## BaLa2O4 (R-3m)
r²SCAN results
average volume per atom: 17.9 A^3/atom

## potassium trimolybdate (C2/c, monoclinic)
r²SCAN results
average volume per atom: 16.3 A^3/atom
experimental value: volume = 16.02 Å³/atom (diffraction)

## Tb2AgTl (P4/mmm, tetragonal)
r²SCAN results
average volume per atom: 25.5 A^3/atom

## Mn4NBr5 (P-1)
r²SCAN+U+rVV10 results
average volume per atom: 22.1 A^3/atom

## Tl2SiTe3 (P-1)
r²SCAN results
average volume per atom: 35.1 A^3/atom

## SrSmFeO4 (I4mm)
r²SCAN+U results
average volume per atom: 13.1 A^3/atom

## Be2P3O6F7 (I2_12_12_1, orthorhombic)
r²SCAN+rVV10 results
average volume per atom: 26.0 A^3/atom

## CsMn2Bi2 (C2/m, monoclinic)
r²SCAN results
average volume per atom: 34.0 A^3/atom

## Cr2S2Br (Pnma, orthorhombic)
r²SCAN results
average volume per atom: 20.1 A^3/atom

## SrNi5Si3 (Cmcm, orthorhombic)
r²SCAN results
average volume per atom: 14.0 A^3/atom

## CoFeO2(OH)2 (Pm, monoclinic)
r²SCAN+rVV10 results
average volume per atom: 8.4 A^3/atom

## TlCuAu2S2 (C2/m)
HSE06 results
average volume per atom: 28.4 A^3/atom

## BiCdO2Br (I4mm)
r²SCAN+rVV10 results
average volume per atom: 18.7 A^3/atom

## ScTiAs (I4/mmm)
PBE results
average volume per atom: 18.0 A^3/atom

## Mn5Cl8 (C2/m, monoclinic)
r²SCAN+U+rVV10 results
average volume per atom: 22.7 A^3/atom

## Tl4HgTe3 (I4/mcm, tetragonal)
r²SCAN results
average volume per atom: 31.6 A^3/atom

## MnScO3 (P63/mmc)
r²SCAN+U results
average volume per atom: 11.1 A^3/atom

## Sc2O2S (P63/mmc)
r²SCAN+rVV10 results
average volume per atom: 13.4 A^3/atom
experimental value: volume = 13.43 Å³/atom (diffraction)

## CsAlTiO4 (Imm2, orthorhombic)
r²SCAN results
average volume per atom: 18.4 A^3/atom

## NH4VCl3 (C222_1, orthorhombic)
r²SCAN+rVV10 results
average volume per atom: 13.2 A^3/atom

## Mn2O3(OH) (Pm, monoclinic)
r²SCAN+U results
average volume per atom: 9.0 A^3/atom

## HfNiH (Cmcm, orthorhombic)
r²SCAN results
average volume per atom: 11.0 A^3/atom

## manganese ferrite (P-1, triclinic)
r²SCAN+U results
average volume per atom: 10.9 A^3/atom
experimental value: MnFe2O4 (Fd-3m): volume = 10.96 Å³/atom (diffraction)

## Ba5NiZn2 (Fmmm, orthorhombic)
r²SCAN results
average volume per atom: 38.9 A^3/atom

## GeAs2O4F2 (P1)
PBE results
average volume per atom: 20.2 A^3/atom

## AgFeCrF7 (Cc)
r²SCAN+rVV10 results
average volume per atom: 12.4 A^3/atom

## ordered Zr0.5Ti0.5O2 (C2/m, monoclinic)
HSE06 results
average volume per atom: 13.2 A^3/atom

## SrRhIrO6 (P-31c, trigonal)
r²SCAN results
average volume per atom: 13.9 A^3/atom

## CsPrCdTe3 (Cmcm)
PBE results
average volume per atom: 41.2 A^3/atom
experimental value: volume = 38.59 Å³/atom (293 K, diffraction)

## ThU2O6 (Immm, orthorhombic)
r²SCAN results
average volume per atom: 14.0 A^3/atom

## nickel(III) oxide (R-3c, rhombohedral)
r²SCAN+U results
average volume per atom: 9.1 A^3/atom

## LiBO2 (Cmc21)
HSE06 results
average volume per atom: 9.6 A^3/atom
experimental value: LiBO2 (P21/c): volume = 9.26 Å³/atom (diffraction)